{"compound": "Cu3SbTe4", "space_group": "I-42m, No. 121", "method": "BEEF-vdW", "atomic volume [Å3/atom]": 29.5}
{"compound": "In4PAsSb2", "space_group": "R3m", "system": "at 2 GPa", "method": "DFT (LDA)", "atomic volume [Å3/atom]": 28.9}
{"compound": "Mg2LiNaI6", "space_group": "Cm, No. 8", "method": "DFT (r2SCAN)", "atomic volume [Å3/atom]": 37.7}
{"compound": "rutile SnO2", "system": "uniaxial [100] strain of +1.2%", "method": "optB88-vdW", "atomic volume [Å3/atom]": 12.8, "lab value": "unstrained SnO2 (P42/mnm): volume 11.92 Å³/atom (diffraction)"}
{"compound": "ZnMg2Cd2Se5", "space_group": "R3m, No. 160", "method": "PET-MAD-S 1.6 (machine-learned potential)", "atomic volume [Å3/atom]": 26.6}
{"compound": "HgSe", "space_group": "R3m", "method": "DFT (r2SCAN)", "atomic volume [Å3/atom]": 29.6, "lab value": "HgSe (F-43m): volume 28.15 Å³/atom (diffraction)"}
{"compound": "ThNa2As2", "space_group": "P-3m1, No. 164", "method": "PBEsol+D4+SOC", "atomic volume [Å3/atom]": 25.3}
{"compound": "Ti2NbV2Fe", "space_group": "C2/m", "method": "r2SCAN+rVV10", "atomic volume [Å3/atom]": 14.9}
{"compound": "CuAuCaGe2", "space_group": "I-4m2, No. 119", "method": "SG4", "atomic volume [Å3/atom]": 18.5}
{"compound": "Ti2Rh", "space_group": "I4/mmm", "method": "rMS-RPBEl", "atomic volume [Å3/atom]": 15.3}
{"compound": "RhTaZr2", "space_group": "P4/mmm, No. 123", "method": "PET-OMat-S (machine-learned potential)", "atomic volume [Å3/atom]": 19.1}
{"compound": "SrGeCl", "space_group": "R-3m", "method": "DFT (PBEsol)", "atomic volume [Å3/atom]": 27.8}
{"compound": "Mg2Ge3O8", "space_group": "C2/m, No. 12", "method": "SevenNet-l3i5 (machine-learned potential)", "atomic volume [Å3/atom]": 10.8}
{"compound": "InZnZrHf", "space_group": "I4/mmm, No. 139", "system": "under 15 GPa", "method": "DFT (r2SCAN)", "atomic volume [Å3/atom]": 17.7}
{"compound": "KRbCl2F2", "space_group": "Cmcm, No. 63", "method": "DFT (r2SCAN)", "atomic volume [Å3/atom]": 23.4}
{"compound": "hexagonal MgB2", "method": "DFT (LDA)", "atomic volume [Å3/atom]": 9.2, "lab value": "volume 9.68 Å³/atom (diffraction)"}
{"compound": "RhTiSi", "space_group": "P6_3/mmc, No. 194", "method": "PBEsol+SOC", "atomic volume [Å3/atom]": 13.7}
{"compound": "Hg8SSe7", "space_group": "P3m1", "method": "DFT (PBEsol)", "atomic volume [Å3/atom]": 28.4}
{"compound": "Mo2P3", "space_group": "P-6m2, No. 187", "system": "under biaxial strain of +2.25% in the (0001) plane", "method": "hybrid DFT (HSE06)", "atomic volume [Å3/atom]": 15.7}
{"compound": "Au2RuTi", "space_group": "P4/mmm, No. 123", "method": "DFT (PBEsol)", "atomic volume [Å3/atom]": 15.3}
{"compound": "ZrKPO5", "space_group": "C2/c, No. 15", "method": "optPBE-vdW", "atomic volume [Å3/atom]": 14.0}
{"compound": "MgSiO3", "space_group": "C2/m", "system": "+0.8% biaxial strain in the (001) plane", "method": "DFT (PBEsol)", "atomic volume [Å3/atom]": 10.2, "lab value": "unstrained MgSiO3 (Pbca): volume 10.42 Å³/atom (diffraction)"}
{"compound": "ordered PbSi0.25Ge0.75", "space_group": "Pmm2, No. 25", "method": "DFT (PBEsol)", "atomic volume [Å3/atom]": 29.4}
{"compound": "SnIrNb6", "space_group": "Pm-3, No. 200", "method": "DFT (LDA)", "atomic volume [Å3/atom]": 17.1}
{"compound": "Zn4BeS4Se", "space_group": "Imm2, No. 44", "method": "DFT (r2SCAN)", "atomic volume [Å3/atom]": 19.1}
{"compound": "TiHfSi", "space_group": "P-62m, No. 189", "method": "DFT (PBEsol)", "atomic volume [Å3/atom]": 16.8}
{"compound": "LuBa2AsO6", "space_group": "Fm-3m, No. 225", "method": "DFT (r2SCAN)", "atomic volume [Å3/atom]": 13.5}
{"compound": "TaNb2HfN4", "space_group": "P3m1, No. 156", "method": "HSE12+SOC", "atomic volume [Å3/atom]": 10.7}
{"compound": "rock-salt SrO", "space_group": "Fm-3m", "method": "AFQMC", "atomic volume [Å3/atom]": 17.1, "lab value": "volume 17.19 Å³/atom (298 K, diffraction)"}
{"compound": "AlMn3Cr2", "space_group": "P4/mmm, No. 123", "system": "under biaxial strain of -1.5% in the (001) plane", "method": "DFT (LDA)", "atomic volume [Å3/atom]": 10.6}
{"compound": "Ca4ZnSe5", "space_group": "I-4m2", "method": "DFT (r2SCAN)", "atomic volume [Å3/atom]": 32.4}
{"compound": "SrAu2Zn2", "space_group": "Fmmm", "method": "BEEF-vdW", "atomic volume [Å3/atom]": 22.9}